In the lab, MoTe2 (2H, P63/mmc) at ambient pressure shows a band gap of 1.0 eV. According to GW (G0W0 from PBE), 2H-MoTe2 [P63/mmc] (at 0.5 GPa) has a calculated E_gap of 0.93 eV.
According to PET-OMat-S (machine-learned potential), tetragonal pentamolybdenum trisilicide [I4/mcm] ((110) in-plane biaxial strain of +4.5%) has an energy difference ΔE with respect to the unstrained lattice of 70.63 meV per atom and a mean in-plane stress σ∥ (positive = tensile) of 15.95 GPa.
At the revTPSS level, Mg2CdZnO4 [R3m] (at 3 GPa) shows a calculated E_gap of 1.41 eV.
At the AM05 level, Cr3Nb3C4 [P4mm] (2.5 GPa) shows a magnetization M of 0.53 μ_B/atom.